DFT-PBEsol gives Ag2Cu2Al in R3m, no. 160 (+0.8% biaxial strain in the (0001) plane) a unit-cell edge length a of 2.802 Å, a lattice constant c of 32.05 Å, a ρ of 8.453 g cm⁻³, a mean NN distance of 2.603 Å, a smallest first-neighbour distance of copper of 2.506 Å and a distance from copper to the furthest atom in its first coordination sphere of 2.802 Å.
PBEsol+D3(BJ) predicts that CaF2 in Pnma, no. 62 (-3% uniaxial strain along [010], other dimensions held) has a computed smallest valence-to-conduction band gap at the same k-point of 7.775 eV. Experimentally, unstrained CaF2 (Fm-3m) has a smallest direct gap of 12.1 eV (far-UV reflectance).
MACE-MPA-0 (machine-learned potential) predicts that GaSe in I4/mcm (+1.2% uniaxial strain along [110]) has an atomic volume of 24.5 Å^3/atom. Experimentally, unstrained GaSe (P63/mmc) has a volume of 24.13 Å³/atom (diffraction).
PET-OMat-S (machine-learned potential) gives TaMo in Cmmm (+0.75% biaxial strain in the (100) plane) a lowest zone-center optical phonon frequency (negative if imaginary) of 156.9 cm-1.
PBEsol+D3(BJ) predicts that ordered K0.5Li0.5BiO3 in R3, no. 146 has a formation enthalpy of -1.25 eV atom⁻¹.
Stillinger-Weber (force field) predicts that ordered Zn0.5Cd0.5Se0.25Te0.75 in R3m, no. 160 (-3.6% biaxial strain in the (0001) plane) has an E_strain of 22.02 meV per atom and a mean in-plane stress (negative in compression) of -3.467 GPa.
PET-OMAD-S (machine-learned potential) predicts that tetragonal perovskite BaTiO3 (+1.5% biaxial strain in the (001) plane) has a lowest zone-center optical phonon frequency (negative if imaginary) of -215.1 cm-1.
PET-MAD-S 1.6 (machine-learned potential) gives 18R-ZnS in R3m (+0.5% biaxial strain in the (0001) plane) an atomic volume of 19.7 Å^3/atom. Measurements on unstrained ZnS (4-layer polytype, P63mc) find a volume of 19.81 Å³/atom (diffraction).
DFT-PBEsol gives ordered In0.5Ga0.5AlO3 in R3, no. 146 (-1.5% biaxial strain in the (0001) plane) a computed smallest valence-to-conduction band gap at the same k-point of 3.453 eV.
DFT-r2SCAN predicts that WSeTe in R3m, no. 160 has a computed smallest valence-to-conduction band gap at the same k-point of 1.556 eV.
DFT-r2SCAN predicts that TiWO5 in Pmn21, no. 31 (remark: doubtful: it includes the strain energy of another functional's geometry) has a formation enthalpy of -2.66 eV atom⁻¹.
DFT-PBEsol predicts that Y2ScGaN4 in R3m has an elastic stiffness constant C13 of 97.81 GPa, an elastic stiffness constant C33 of 360.9 GPa and an elastic stiffness constant C44 of 85.33 GPa.
PET-OMat-S (machine-learned potential) gives PtVGeSi in Pm (-3% biaxial strain in the (001) plane) an atomic volume of 14.9 Å^3/atom.
PBE+D3(BJ) gives VS2 in P-3m1, no. 164 an atomic volume of 16.0 Å^3/atom.
DFT-PBE gives Al6As5Sb in Cm, no. 8 a computed smallest valence-to-conduction band gap at the same k-point of 1.041 eV.
DFT-PBEsol predicts that SrZrNi4P4 in C2/m (at 9 GPa) has a unit-cell edge length a of 9.934 Å, a b-axis lattice constant of 3.743 Å, a lattice constant c of 7.535 Å, a ρ of 6.879 g cm⁻³, a mean NN distance of 2.316 Å and a smallest first-neighbour distance of nickel of 2.166 Å.